Simulation summary

1. orthorhombic Ba2SiO4 (Pnma): DFT (r2SCAN) lattice parameter along the a axis 7.519 angstrom, cell length b 5.804 angstrom, c 10.25 angstrom, density 5.444 g/cc, average distance from each atom to its closest neighbor 1.929 angstrom, mean nearest-neighbor distance dNN(Ba) 2.658 angstrom; vs lab value: a = 7.507, b = 5.811, c = 10.22 Å (powder XRD, on the paper's own axes), density = 5.48 g/cm³ (Eu2+-activated phosphor)
2. Sb2Ga2SSe5 (Cm, No. 8): HSE06+D3(BJ) theoretical band-gap energy 0.65 eV
3. BaPtMnGa (Cm, No. 8): DFT (r2SCAN) near-Fermi-level density of states (DOS, window half-width ≈ 0.4 eV) 0.458 states/eV per atom, spin polarization P close to the Fermi level 12.61 %, largest local magnetic moment (spin contribution) 4.038 μB
4. WRh5 (Amm2, No. 38), V(Rh)[0] (site 2 of 5), 36-atom cell, W-rich: hybrid DFT (HSE06) (remark: doubtful: it includes the strain energy of another functional's geometry) E_form 1.94 eV
5. BaMgAu (P4/nmm, No. 129): DFT (PBEsol) heat of formation -0.54 eV per atom
6. HfZr3Bi4 (Pmmn, No. 59), Hf(Zr)[0] (next to 6 Bi, 2 Hf and 2 Zr), 32-atom cell: hybrid DFT (HSE06) near-Fermi-level density of states (DOS, window half-width ≈ 0.4 eV) 0.480 states/eV per atom
7. delta-TiCu (P4/mmm, No. 123): PET-OMat-S (machine-learned potential) (remark: doubtful: it relaxed to a cell whose proportions differ from the given one's by over 8%) elastic tensor component C11 116.4 GPa, elastic tensor component C12 120.4 GPa, elastic tensor component C13 109.6 GPa, elastic tensor component C33 164.5 GPa, elastic tensor component C44 68.11 GPa
8. Ti2Pt9Zn (P4/mmm), Ir substituting for Pt (site 4 of 4), 1 in 18: DFT (r2SCAN) near-Fermi-level density of states (DOS, window half-width ≈ 0.4 eV) 0.507 states/eV per atom